Simulation summary

With hybrid DFT (HSE06), we obtain for an isolated sheet of As₅P (both in-plane lattice constants changed by +1.5%) (remark: doubtful: the k-points may have missed a band edge, or a crossing of bands) a theoretical band-gap energy of 1.00 eV.
Calculations on SnPtS4 [P-4m2] (+1% uniaxial strain along [001]) with hybrid DFT (HSE06) yield a theoretical band-gap energy of 2.28 eV.
Calculations on Co₃Sn₂AgIn₂ [R3m, No. 160] with hybrid DFT (HSE06) (remark: doubtful: the cell isn't fully relaxed) yield a theoretical band-gap energy of 0.00 eV.
With r²SCAN+D3(BJ), we obtain for C₄H₆N₄O₄ [R3̄, No. 148] (under an applied pressure of 4 GPa) a theoretical band-gap energy of 3.03 eV.
Calculations on Fe2Pt5Zn [I4/mmm] (spins alternating (110) planes) with HSE12 yield a theoretical band-gap energy of 0.00 eV.
Calculations on C₇H₄BrNO [P2₁, No. 4] with GW (G₀W₀@PBEsol) yield a theoretical band-gap energy of 5.00 eV.
Calculations on SnTe [P6₃/mmc, No. 194] with hybrid DFT (HSE06) yield a theoretical band-gap energy of 0.00 eV. Experiment gives SnTe (NaCl type, Fm-3m) a band gap of 0.18 eV (300 K).
Calculations on C14H8N2Se3 [Pca21] (at 4 GPa) with DSH (remark: doubtful: differences from other cells or methods may come from unequal k-meshes, smearings or other settings) yield a theoretical band-gap energy of 2.26 eV.
Calculations on Hf₂Zr₂RuRh₃ [P1, No. 1] with r²SCAN+SOC yield a theoretical band-gap energy of 0.00 eV.
With HSE12s, we obtain for Mn₄Co₃Ni [Amm2, No. 38] (with the lattice vectors of Ti₄Co₃Ni) a theoretical band-gap energy of 0.00 eV.
With PBEsol+SOC, we obtain for Gd₂CN₂O₂ [P3̄m1, No. 164] a theoretical band-gap energy of 2.70 eV.
Calculations on C₁₀H₈N₂O₂S [P1̄, No. 2] with mBEEF yield a theoretical band-gap energy of 2.43 eV.
Calculations on TiCo₂As₂ [P3̄m1, No. 164] with DFT (PBEsol) yield a theoretical band-gap energy of 0.00 eV.
With HSE03, we obtain for C₄N₅Se₃ [P1̄, No. 2] a theoretical band-gap energy of 0.00 eV.
With DFT (r2SCAN), we obtain for AgAu₂InBi₂ [P4̄m2, No. 115] a theoretical band-gap energy of 0.00 eV.
With GFN1-xTB (tight binding), we obtain for WS2 [P-6m2] (at 2 GPa) (remark: doubtful: it relaxed to a cell whose proportions differ from the given one's by over 8%) a theoretical band-gap energy of 1.77 eV. Experiment gives WS2 (P-6m2) an optical gap of 1.97 eV (film, 1 layer, optical absorption edge).